Computed values

formula, symmetry, case, theory, remark, result, measured
MgCu2-type ThRu₂, -, -, r2SCAN, -, cell volume per atom 18.5 Å^3/atom, volume 18.67 Å³/atom (diffraction)
W₂Mo₂S₇Se, P3m1, +1% biaxial strain in the (0001) plane, SevenNet-l3i5+D3(BJ) (machine-learned potential), -, cell volume per atom 18.0 Å^3/atom, -
CoAl, Pmm2, -1.5% uniaxial strain along [001], PBE, -, N(E) within ~0.2 eV of EF 0.820 states/eV per atom; DOS spin polarization near EF -41.51 %; maximum local spin moment 1.206 μB, -
ScBiO₃, R32, -, PBEsol, -, computed minimum direct band gap 2.287 eV, -
Cd₅S₃Se₂, R3m, -1% biaxial strain in the (11-20) plane, PBEsol, -, "hole eff. mass (directional harmonic avg.) 0.228 m₀; E_strain 1.224 meV atom⁻¹; average in-plane normal stress (+ tensile, − compressive) -0.741 GPa", -
wurtzite CdTe, -, started as Cmc21, PBEsol+D3(BJ), -, enthalpy of formation -0.20 eV/atom, CdTe (F-43m): formation enthalpy -102.6 kJ/mol (298 K)
HfTi4N5, R-3m, -, GFN1-xTB (tight binding), -, elastic constant C44 108.4 GPa, -
FeCoPt₂B₄, Pm, +1.6% biaxial strain in the (100) plane, r2SCAN, "doubtful: the average over energy may be far from the value at the Fermi level itself, and can even change the other way", N(E) within ~0.2 eV of EF 0.236 states/eV per atom, -
KBiCl₄, -, 2D sheet, HSE06@PBE, -, ionization potential (IP) 8.05 eV, -
Ga₁₀P₈SbAs, Pm, -, PBE+D3, doubtful: it includes the strain energy of another functional's geometry, enthalpy of formation -0.38 eV/atom, -
TaMo, Cmmm, "+2.25% biaxial strain in the (100) plane, other dimensions held", EAM (force field), without LO-TO splitting, highest phonon wavenumber at q = 0 (without LO–TO splitting) 203 cm^-1, -
CrOBr, -, sheet, PBE+U, -, ionization potential (IP) 6.20 eV, -
LiZn₄PBi₂, P4/mmm, -, PBEsol, -, cell volume per atom 26.5 Å^3/atom, -
Pd₃As₂Se₂, C2/m, +5.4% shear strain between [010] and [001], PBEsol, -, N(E) within ~0.4 eV of EF 0.388 states/eV per atom; E_strain 1.460 meV atom⁻¹; shear stress component 0.455 GPa, -
Li₄Zn₂PbSn, R3̄m, -, PBE, -, mass per unit volume 5.656 g/cm³; average nearest-neighbor distance 2.805 Å; a 4.649 Å; c-axis length 22.80 Å; mean Zn-site bond distance (CN = 14) 3.037 Å, -
InS, -, "2D sheet, +4.5% uniaxial strain along a shortest lattice vector", HSE06@PBE, -, ionization potential (IP) 6.79 eV, -
Ga5AlP6, C222, -1.2% biaxial strain in the (001) plane, GLLB-SC, -, computed minimum direct band gap 2.568 eV, -
NaBiCl4, -, sheet, PBEsol, -, hole eff. mass (directional harmonic avg.) 2.268 m₀, -
Ge3Si3N8, P-6, +1% uniaxial strain along [0001], PBE, -, "E_strain 1.359 meV atom⁻¹; σ (uniaxial, tension positive) 4.037 GPa", -
Ba₃TaTi₂O₉, P4/mmm, -1% biaxial strain in the (001) plane, WC, -, N(E) within ~0.4 eV of EF 0.183 states/eV per atom, -
MnPdPt₂, P4mm, on the lattice of MnPdCo2, PBE, -, average nearest-neighbor distance 2.527 Å; average Pt-site bond length (first coordination sphere) 2.669 Å, -
BaSnF₄, R3̄m, -, PBE, -, cell volume per atom 19.1 Å^3/atom, -
SrPbZr₂O₆, I4̄2m, -, PBE, -, computed minimum direct band gap 3.448 eV, -
CuBr, -, 2D sheet, LDA, -, ionization potential (IP) 5.30 eV, -
Cu2FeOF5, P31, -, r2SCAN, -, maximum local spin moment 4.130 μB, -
chalcopyrite AgAlSe₂, -, -, r2SCAN, -, computed minimum direct band gap 1.786 eV, band gap 2.55 eV (chalcopyrite)
Li₇VAs₄, C2/c, -, HSE06, -, computed minimum direct band gap 1.846 eV, -
B1 KF, -, +0.8% biaxial strain in the (001) plane, GW (G₀W₀@LDA), -, computed minimum direct band gap 10.10 eV, "unstrained KF (rocksalt, Fm-3m): band gap 10.7 eV"
In₃Ga₅Se₈, -, "2D sheet, +2% biaxial strain in its plane", r²SCAN+D3(BJ), -, electron effective mass m* 0.17 m₀, -
CdZnF4, Cmmm, -, PBEsol, -, computed electronic band gap 2.86 eV, -
alpha-Sn, -, +1.6% uniaxial strain along [001], GFN1-xTB (tight binding), -, "E_strain 0.993 meV atom⁻¹; σ (uniaxial, tension positive) 0.570 GPa", -
antifluorite Mg₂Ge, Fm3̄m, -, SevenNet-0 (machine-learned potential), -, cell volume per atom 22.0 Å^3/atom, -